Calculated properties

Crystal  Space group  Case  Functional  Remark  Highest optical phonon frequency at Γ [1/cm]  experiment
SrBa₂PbTe₄  P2/m  -  SevenNet-l3i5 (machine-learned potential)  without LO-TO splitting  115  -
ordered PtSi₀.₂₅Ge₀.₇₅  Pmm2  -  PET-MAD-S 1.6 (machine-learned potential)  without LO-TO splitting  372  -
MgTaAu₆  P4/mmm  -  SevenNet-0 (machine-learned potential)  without LO-TO splitting  202  -
CuAg3  Pm-3m  -  PET-OMat-S (machine-learned potential)  without LO-TO splitting  173  -
CoNi2Zn  P4/mmm  -  PET-OMat-S (machine-learned potential)  without LO-TO splitting  268  -
Mn₂CuGa  P4/mmm  -  PET-OMat-S (machine-learned potential)  without LO-TO splitting  271  -
V₅CdC₂  Immm  -  DFT (PBEsol)  without LO-TO splitting  672  -
ZrCo7  Fm-3m  -  PET-OMat-S (machine-learned potential)  without LO-TO splitting  292  -
ZrTiMoCo  P4mm  -  DFT (PBEsol)  without LO-TO splitting  273  -
Cu₆InSn  P6̄m2  -  PET-OMAD-S (machine-learned potential)  without LO-TO splitting  217  -
CaCd₂S₃  C2/m  -  HSE12  without LO-TO splitting  284  -
tetrataenite (NiFe)  -  +2.25% strain along [110], no Poisson relaxation  CHGNet 0.3.0 (machine-learned potential)  without LO-TO splitting  177  -
Lu₃O₄Br  P4/mmm  -  PET-MAD-S 1.6 (machine-learned potential)  without LO-TO splitting  581  -
TaNi₇  P6̄m2  -  SevenNet-l3i5 (machine-learned potential)  without LO-TO splitting  278  -
RbInS₂  R3̄m  -  DFT (PBEsol)  without LO-TO splitting  279  -
SrZn2YTe4  P2/m  -  DFT (PBEsol)  without LO-TO splitting  170  -
tetragonal calcium titanium oxide  I4/mcm  uniaxially strained by -0.75% along [110]  MACE-MPA-0 (machine-learned potential)  without LO-TO splitting  820  -
TiPt₄Cu  F4̄3m  -  r2SCAN meta-GGA  without LO-TO splitting  304  -
Y₈C₂BiP₃  Amm2  -  PET-OMat-S (machine-learned potential)  without LO-TO splitting  567  -
In₂SnS  Pmn2₁  -  PET-OMAD-S (machine-learned potential)  without LO-TO splitting  249  -
Ba₄Cu₂S₅O  C2/m  -  SevenNet-0 (machine-learned potential)  without LO-TO splitting  314  -
TiPdNi₂Ge₂  P4mm  -  PET-OMat-S (machine-learned potential)  without LO-TO splitting  287  -
Zn2AuAl  P4/mmm  -  DFT (PBEsol)  without LO-TO splitting  240  -
La₄TaAs₂Te  P2/m  -  HSE12  without LO-TO splitting  180  -
Ba2AlO4  I4/mmm  -  DFT (PBEsol)  without LO-TO splitting  516  -
In3GaAl2As6  C222  -  SevenNet-l3i5 (machine-learned potential)  without LO-TO splitting  324  -
C15Bi2O15W3  P-1  at 0.5 GPa  rVV10  doubtful: the cell isn't fully relaxed; without LO-TO splitting  2044  -
Al₆NP₄As  P3m1  -  SevenNet-l3i5 (machine-learned potential)  without LO-TO splitting  633  -
C28H24N2O4S4  P-1  at 2 GPa  PET-MAD-S 1.6+D3(BJ) (machine-learned potential)  without LO-TO splitting  3235  -
YSc₂SnC  P4/mmm  -  HSE06 hybrid DFT  without LO-TO splitting  500  -
carbon dioxide  Pnma  under 4 GPa  PET-MAD-S 1.6+D3(BJ) (machine-learned potential)  without LO-TO splitting  2366  CO2 (alpha-CO2 (cubic), Pa-3): highest zone-centre phonon = 2344 cm⁻¹ (film, 65 K, infrared transmission spectroscopy)
Nb₃W₂Mo₂  R3̄m  -  PET-OMat-S (machine-learned potential)  without LO-TO splitting  246  -